First-principles data

* LuNbP2I2 (Pm), +4.5% biaxial strain in the (100) plane: MACE-MPA-0+D3(BJ) (machine-learned potential) volume 30.2 Å³ per atom
* PtSn$_{3}$Se$_{8}$ (P-3m1), -1% biaxial strain in the (0001) plane: rev-vdW-DF2 volume 24.5 Å³ per atom
* skutterudite Ru$_{4}$LaP$_{12}$, -1.6% biaxial strain in the (111) plane: PET-OMAD-S (machine-learned potential) volume 14.9 Å³ per atom
* AlCu$_{2}$Sb (Pmn2$_{1}$): PET-OMat-S (machine-learned potential) volume 16.9 Å³ per atom
* Zr$_{2}$PbBaO$_{6}$ (Amm2): DFT (PBE) volume 15.1 Å³ per atom
* VMgPBr (Pmm2): MACE-MPA-0 (machine-learned potential) volume 25.4 Å³ per atom
* W$_{7}$Ta (P2/m): DFT (PBEsol) volume 15.9 Å³ per atom
* Nb$_{2}$VCN$_{2}$ (P3m1): DFT (PBEsol) volume 10.0 Å³ per atom
* GeSi$_{6}$C (Cm): DFT (PBEsol) volume 17.4 Å³ per atom
* ordered WS$_{1.75}$Se$_{0.25}$ (P3m1): SevenNet-0+D3(BJ) (machine-learned potential) volume 17.7 Å³ per atom
* ZrHfPb$_{2}$O$_{6}$ (Fm-3m): DFT (PBEsol) volume 14.1 Å³ per atom
* Zr$_{2}$HfSiO$_{8}$ (Pmmm): DFT (PBEsol) volume 11.5 Å³ per atom
* Ni$_{3}$GeSi$_{2}$ (Pmm2), +1% biaxial strain in the (001) plane: DFT (PBE) volume 12.5 Å³ per atom
* reidite (ZrSiO4) (I41/a): rigid-ion Morse (force field) volume 9.9 Å³ per atom [measured: volume 10.09 Å³/atom (diffraction)]
* ZnHg$_{3}$Se$_{2}$TeS (Pm), -1% biaxial strain in the (001) plane: Stillinger-Weber (force field) volume 26.8 Å³ per atom
* Ni$_{6}$VNb (C2/m), +2% uniaxial strain along [001]: DFT (PBEsol) volume 11.4 Å³ per atom